Simulation summary

1. MgHf2O5 in Cmcm: MACE-MPA-0 (machine-learned potential) lowest optical-branch frequency at the BZ center (negative for an imaginary mode) 61.39 cm⁻¹
2. Al2InF9 in P-3m1: LAK computed bandgap energy 6.40 eV
3. Sn5GeSi10 in P2, substitutional magnesium on the tin site (Mg_Sn) (site 2 of 4), 1 out of 10: SevenNet-0 (machine-learned potential) substitutional energy 0.71 eV
4. HfTiSnSiO8 in I-4m2: PBE+U cell volume per atom 11.8 Å³/atom
5. In2Ga2AlP5 in R3m: r2SCAN meta-GGA computed smallest direct gap 1.296 eV
6. CrTiCN in R3m, under +2% of biaxial strain in the (0001) plane: DFT (PBEsol) (remark: not the ground state) density of states within about 0.4 eV of the Fermi energy 0.608 states/eV per atom, spin polarization near the Fermi level 36.79 %, highest spin magnetic moment among all atomic sites 1.886 μ_B
7. Cu2Sb-type MnAlGe in P4/nmm, (100) surface, 9.6 Å film: r2SCAN meta-GGA magnetic moment 0.91 Bohr magnetons per atom
8. HfZrTi2N4 in I-4m2, neutral vacant nitrogen site (Va_N) (next to 2 Hf, 3 Ti and 1 Zr), 32-atom supercell, elemental reference states: PET-MAD-S 1.6 (machine-learned potential) defect formation enthalpy ΔHf 3.04 eV
9. NaLiBi2O6 in R32: HSE06@PBE computed bandgap energy 1.52 eV
10. defect chalcopyrite ZnGa2Te4: DFT (PBEsol) (remark: doubtful) static dielectric constant 13.7
11. PtPd2NiSi2Ge2 in Pm: DFT (PBE) cell volume per atom 15.4 Å³/atom
12. Tl3SbS3 in R3m, substitutional phosphorus on the sulfur site (P_S), 1 out of 12: r2SCAN meta-GGA computed max. energy gap near EF 0.960 eV, computed E_gap (HOMO-LUMO) 0.069 eV; vs experiment: undoped Tl3SbS3 (R3m): band gap = 1.48 eV (direct)
13. GeBi4Te7 in P-3m1: r2SCAN meta-GGA computed max. energy gap near EF 0.805 eV, computed E_gap (HOMO-LUMO) 0.805 eV; vs experiment: band gap = 0.21 eV (powder, temperature dependence of resistivity in the intrinsic region)
14. Mo2SSe3 in P-6m2, neutral selenium-on-molybdenum antisite (Se_Mo) (site 2 of 3), 36-atom simulation cell: r2SCAN+D3(BJ) average nearest-neighbor outward relaxation at the defect site 0.198 Å, greatest distance moved by any host atom 0.258 Å
15. Sc4AlInN6 in Pmmn: DFT (PBE) unit-cell parameter a 4.531 Å, cell length b 9.438 Å, unit-cell edge length c 6.371 Å, density 4.944 g/cm3, ⟨dNN⟩ 2.178 Å, closest atom–atom distance 2.114 Å
16. orthorhombic GeS, atomically thin sheet, 2L: HSE06@PBE computed smallest direct gap 2.274 eV; vs experiment: bulk GeS (Pnma): smallest direct gap = 1.6 eV (single crystal, room-temperature absorption)
17. Mn2PAsS6 in Cm, sheet, 1 layer: r2SCAN meta-GGA (remark: doubtful) workfunction 4.83 eV
18. InPbTe2 in R-3m: PET-OMAD-S (machine-learned potential) compression modulus 44 GPa
19. LaRhSb in P-62m: r2SCAN meta-GGA density of states within about 0.4 eV of the Fermi energy 0.422 states/eV per atom
20. ScAlN2 in Cm: r2SCAN meta-GGA unit-cell parameter a 5.853 Å, cell length b 10.08 Å, unit-cell edge length c 4.928 Å, density 3.425 g/cm3, ⟨dNN⟩ 1.936 Å, lattice angle β of the conventional cell 90.04 degrees
21. InGaPSb in R3m, (11-20)-oriented surface, film thickness 6.4 Å: HSE06+D3(BJ) computed smallest direct gap 1.121 eV
22. Al in Fm-3m, In substituting for Al, 6.25% In: rev-vdW-DF2 density of states within about 0.4 eV of the Fermi energy 0.400 states/eV per atom
23. MnP-type PtSi, (010)-oriented surface, film thickness 7.2 Å: DFT (PBEsol) workfunction 4.94 eV; vs experiment: PtSi (Pnma): work function = 4.97 eV
24. Ta2W3Mo2 in Fmm2: r2SCAN meta-GGA density of states within about 0.4 eV of the Fermi energy 0.488 states/eV per atom
25. MgO in Pm-3n, (001) surface, 9.4 Å film: MACE-MPA-0 (machine-learned potential) surface energy γ 2.08 J m-2; vs experiment: MgO (rock-salt, Fm-3m): surface energy = 1.2 J/m² ((001) face)
26. CaC2 in Cmcm, (001)-oriented surface, film thickness 4.8 Å: DFT (PBE) density of states within about 0.2 eV of the Fermi energy 0.825 states/eV per atom
27. Y3CdAlS7 in P63: HSE06 hybrid DFT computed bandgap energy 3.21 eV
28. Sb3AlGa2P2As4 in Cm: r2SCAN meta-GGA (remark: doubtful: it includes the strain energy of another functional's geometry) ΔEf -0.14 eV atom⁻¹
29. Y2Sc3N5 in I4/mmm, (110)-oriented surface, film thickness 4.7 Å: DFT (PBEsol) ⟨dNN⟩ 2.165 Å, extent of the slab's atomic coordinates along the surface normal 2.378 Å, closest atom–atom distance 2.079 Å
30. ZrPCl in P3m1, substitutional selenium on the chlorine site (Se_Cl), biaxial ε∥ = +2.4% on (0001), doping level 1/9: DFT-LDA (remark: doubtful: it includes the strain energy of another functional's geometry) substitutional energy 1.69 eV
31. Al4TeSe2S in P3m1, substitutional arsenic on the selenium site (As_Se) (site 2 of 2), 1 out of 8: PBEsol0 computed E_gap (HOMO-LUMO) 0.000 eV
32. TaW3Se8 in P-6m2, neutral vacant selenium site (Va_Se) (site 2 of 4), 36-atom simulation cell: PBE+D3(BJ) average nearest-neighbor outward relaxation at the defect site -0.072 Å, greatest distance moved by any host atom 0.081 Å